crystal	symmetry	case	functional	remark	result	expt.
AgRuS3	P21	-	r²SCAN+rVV10	-	D_calc 6.07 g/cm3; energy relative to competing phases 44 meV atom⁻¹; atomisation energy per atom 4.26 eV/atom; density of states at the Fermi energy 0.11 per eV per atom	-
BaCa2MnPHF4	P4/nmm	-	r2SCAN	-	E(lowest collinear) − E(spin spiral) 0.0 meV per magnetic atom; fraction of the spin-twist energy cost canceled by competing exchange interactions 85 %; canting angle from collinear alignment of the spin spiral's closest spins that rotate relative to each other 0.00 °; spin-spiral rotation angle per unit length 0 ° per nm	-
(114)-oriented tetragonal TaMn3Pd12 surface	P4/mmm	-	r2SCAN	-	surface energy 1.64 J/m²	-
triclinic Ag2TaNbTe5	P-1	-	r²SCAN+rVV10	-	heat of formation -0.31 eV/atom	-
orthorhombic PbB4O7	Pmn21	-	r²SCANh	-	calculated energy gap 5.57 eV	-
trigonal NiGaTe2	P-3m1	-	r²SCAN+rVV10	-	average volume per atom 24.1 Å^3/atom	-
(100)-oriented monoclinic Li2Mn2GaTe5 surface	C2	-	r2SCAN	perhaps lowered by a distortion	surface energy 0.30 J/m²	-
tetragonal AlF3	P42/mnm	-	r2SCAN	-	net magnetization 0.00 Bohr magnetons per atom	-
triclinic Bi2FePdO6	P1	-	r²SCAN+U+rVV10	-	D_calc 8.84 g/cm3; energy relative to competing phases 28 meV atom⁻¹	-
MgFe3Ni4Sb4	P-43m	u: 6.2, double counting: fixed, bands: r2scan, kelvin: 600	r²SCAN+DMFT at 600 K with U = 6.2 eV and a fixed double counting, paramagnetic	-	DMFT spectral gap in the paramagnetic state 0.0 eV; maximum single-axis long-lived local moment of the paramagnetic phase from DMFT 2.66 μB; maximum root-mean-square z component of the instantaneous local moment in DMFT 2.84 μB	-
monoclinic CaNF	C2/m	-	r2SCAN	-	highest magnetic moment on any atom 0.28 μB; μ0M 0.00 T; ferromagnetic stabilization energy relative to the lowest competing magnetic order -93 meV per magnetic atom	-
orthorhombic CuAlS2	C222	-	r2SCAN	-	average volume per atom 18.7 Å^3/atom	CuAlS2 (I-42d): volume = 18.57 Å³/atom (diffraction)
3R-CuFeO2	-	-	r²SCAN+U+rVV10	-	D_calc 5.54 g/cm3; energy relative to competing phases 10 meV atom⁻¹	density = 5.52 g/cm³ (delafossite, calculated from cell of artificial material, X-ray density)
rhombohedral Mg2Cr3VTe8	R-3m	-	r²SCAN+rVV10	-	net magnetization 0.79 Bohr magnetons per atom	-
orthorhombic Li4PbO4	Cmcm	-	r2SCAN	-	heat of formation -1.74 eV/atom	-
TmScCr4Si4	P4/mmm	-	r2SCAN	-	D_calc 5.52 g/cm3; energy relative to competing phases -33 meV atom⁻¹; density of states at the Fermi energy 0.43 per eV per atom	-